Simulation summary

Q: What does Vashishta (force field) give for ZB indium phosphide (+2.4% uniaxial strain parallel to [110])?
A: The average volume per atom is 25.5 Å³ per atom.
In the lab, unstrained InP (F-43m) shows a volume of 25.41 Å³/atom (diffraction).

Q: What does DFT (r2SCAN) give for PbSSeSn (P2/m, No. 10) (-1.5% uniaxial strain parallel to [100])?
A: The average volume per atom is 26.9 Å³ per atom.

Task: estimate the DFT (r2SCAN) result for AlCTi<sub>2</sub> (R-3m, No. 166).
Answer: average volume per atom 13.9 Å³ per atom

Task: estimate the rVV10 result for SeO<sub>2</sub> (selenium dioxide) (C2/c, No. 15).
Answer: average volume per atom 15.6 Å³ per atom
In the lab, SeO2 (P42/mbc) shows a volume of 14.58 Å³/atom (139 K, diffraction).

Task: estimate the PBEsol+SOC result for AuInTe2 (I-42d).
Answer: average volume per atom 32.5 Å³ per atom

Task: estimate the SevenNet-l3i5 (machine-learned potential) result for Ge<sub>3</sub>PdSr (Fmm2, No. 42).
Answer: average volume per atom 21.3 Å³ per atom

Q: What does DFT (r2SCAN) give for Co<sub>3</sub>Ta<sub>2</sub>V (R-3m, No. 166)?
A: The average volume per atom is 12.9 Å³ per atom.

Task: estimate the PET-OMat-S (machine-learned potential) result for Mo<sub>4</sub>Pt (R-3m, No. 166).
Answer: average volume per atom 15.8 Å³ per atom

Q: What does WC give for CdHfN<sub>2</sub> (R-3m, No. 166)?
A: The average volume per atom is 12.6 Å³ per atom.

Task: estimate the hybrid DFT (HSE06) result for δ-Al3Ni2 (P-3m1) (-1% uniaxial strain along [11-20]).
Answer: average volume per atom 13.4 Å³ per atom

Q: What does PET-OMat-S (machine-learned potential) give for CdAs<sub>2</sub> (cadmium diarsenide) (I4<sub>1</sub>22, No. 98) (-0.75% uniaxial strain parallel to [110])?
A: The average volume per atom is 26.5 Å³ per atom.

Q: What does rVV10 give for Cl<sub>6</sub>HgPt (C2/m, No. 12)?
A: The average volume per atom is 24.9 Å³ per atom.

Q: What does PET-OMAD-S (machine-learned potential) give for chalcopyrite magnesium silicon nitride (+1% biaxial strain parallel to (001))?
A: The average volume per atom is 10.7 Å³ per atom.

Task: estimate the PET-OMAD-S (machine-learned potential) result for AgF<sub>6</sub>IrRb<sub>2</sub> (Fm-3m, No. 225).
Answer: average volume per atom 16.6 Å³ per atom

Task: estimate the GFN1-xTB (tight binding) result for As<sub>3</sub>In<sub>7</sub>P<sub>3</sub>Sb (R3m, No. 160).
Answer: average volume per atom 28.2 Å³ per atom

Q: What does optB88-vdW give for As<sub>2</sub>Ni<sub>2</sub>Sr (I4/mmm, No. 139) (-1.5% biaxial strain parallel to (100))?
A: The average volume per atom is 18.1 Å³ per atom.